Simulation summary

Calculations on CdHgSSe (space group R3m) with PBE yield a calculated ε(lowest unoccupied) − ε(highest occupied) of 0.000 eV.
Calculations on a two-dimensional crystal of WSSe (space group P-3m1, no. 164) (1 layer) with HSE06@PBE yield a calculated band-gap energy of 2.4 eV. Measurements on WSSe (P3m1) find an optical gap of 1.89 eV (film, 1 layer, 4 K, reflectance contrast and photoluminescence).
Calculations on the (11-20) facet of Al4PAs2Sb (space group R3m, no. 160) (8.1 Å film) with r²SCAN yield an electron affinity χ of 4.3 eV.
With PET-OMAD-S (machine-learned potential), we obtain for the (111) facet of purple gold (AuAl2) (3.5 Å film) a specific surface energy of 0.9 J m⁻².
Calculations on rhombohedral GeTe with PBEsol yield a VRH shear modulus G of 33.79 GPa, a modulus of elasticity (Hill average) of 80.07 GPa, an elastic stiffness coefficient c11 of 105.3 GPa, an elastic stiffness coefficient c12 of 17.92 GPa, an elastic stiffness coefficient c13 of 23.79 GPa and an elastic stiffness coefficient c33 of 54.41 GPa. As measured, it has a shear modulus of 23.4 GPa (ultrasonic pulse-echo time of flight) and a Young's modulus of 50.9 GPa (resonant ultrasound spectroscopy at room temperature).
With PW91, we obtain for the (110) surface of CdIn (space group P4/nmm) (8.9 Å film) a specific surface energy of 0.4 J m⁻².
With PET-MAD-S 1.6 (machine-learned potential), we obtain for Na8Tl2ClF7Br2 (space group Pm, no. 6) (remark: doubtful: the cell and its end members may not have kept one structure) an energy relative to the composition-weighted average of Na4TlCl4Br and Na4TlF4Br in their R-3m forms of 11.37 meV/atom.
Calculations on the neutral Mo_Se defect (site 2 of 4) in WMo3S4Se4 (space group Pm, no. 6) (24-atom cell, from the pure elements) with PBE (remark: doubtful: it includes the strain energy of another functional's geometry) yield a formation energy E_f of 4.6 eV.
With LDA, we obtain for the (001) surface of rutile SnO2 (space group P42/mnm) (8.0 Å film) a calculated smallest direct gap of 0.339 eV. Measurements on bulk SnO2 (P42/mnm) find a band gap of 3.6 eV (300 K, optical).
With PBE, we obtain for the Pt_Ag defect in KMo2AgC2 (potassium molybdenum silver carbide) (space group P-6m2, no. 187) (1 in 4) an a-axis length of 3.156 Å, a c of 10.88 Å, a mean distance between the dopant and its 12 nearest neighbours of 3.015 Å and a volumetric strain based on volume per atom of -1.202 %.
Calculations on the (110) facet of MgZnO2 (magnesium zinc oxide) (space group P4/mmm, no. 123) (8.5 Å film) with PBEsol yield a specific surface energy of 0.9 J m⁻².
With PBEsol, we obtain for VMoC (vanadium molybdenum carbide) (space group I-4m2, no. 119) (remark: without LO-TO splitting) a top zone-centre optical mode of 800 cm^-1.
With PET-OMat-S (machine-learned potential), we obtain for the (100) surface of BaZn2Ga2 (space group P4/nmm) (9.0 Å film) a specific surface energy of 0.6 J m⁻².
Calculations on the Al_Cd defect (next to 3 Se and 1 Te) in Cd2SeTe (space group R3m, no. 160) (1 in 14) with MACE-MPA-0 (machine-learned potential) yield a substitution energy of 0.3 eV.
With PBEsol, we obtain for InAl2GaO6 (indium aluminum gallium oxide) (space group Cm, no. 8) a formation energy of -2.4 eV/atom.
With PBE, we obtain for the (010) facet of ScInN2 (scandium indium nitride) (space group C2/m, no. 12) (4.9 Å film) a ⟨dNN⟩ of 2.199 Å, a film thickness (nucleus to nucleus) of 3.404 Å and a smallest interatomic separation of 2.048 Å.